Calculated properties

| crystal | symmetry | system | lab value | theory | mean atomic volume [A^3/atom] |
|---|---|---|---|---|---|
| Ti3RhZn2 | P4mm | - | - | PBEsol | 14.9 |
| SiBr3 | R-3 | - | SiBr3 (C2/m): volume = 33.76 Å³/atom (173 K, diffraction) | HSE06+D3 | 36.7 |
| BeCa3O4 | I-42m | - | - | MS-PBEl | 13.7 |
| ZrTiSi | P-62m | - | - | mBEEF | 17.4 |
| Fr4Na4Te3Se | I4mm | uniaxially strained by +3% along [110] | - | HSE06 | 40.8 |
| LaCdSi2 | P-3m1 | - | - | HSE06 | 23.1 |
| HfTiMoNi | F-43m | - | - | r2SCAN | 15.6 |
| CaYPt2 | P4/mmm | uniaxially strained by -0.75% along [001] | - | HSE06 | 21.4 |
| In2Al5Sb4As3 | R3m | external pressure of 2 GPa | - | N12 | 26.6 |
| Sr2HfZrP4 | P2/m | - | - | HSE06 | 22.8 |
| Y4HfZrZn6 | C2/m | - | - | LDA | 19.2 |
| AlBAs2 | R3m | (0001) in-plane biaxial strain of -1% | - | LDA | 17.4 |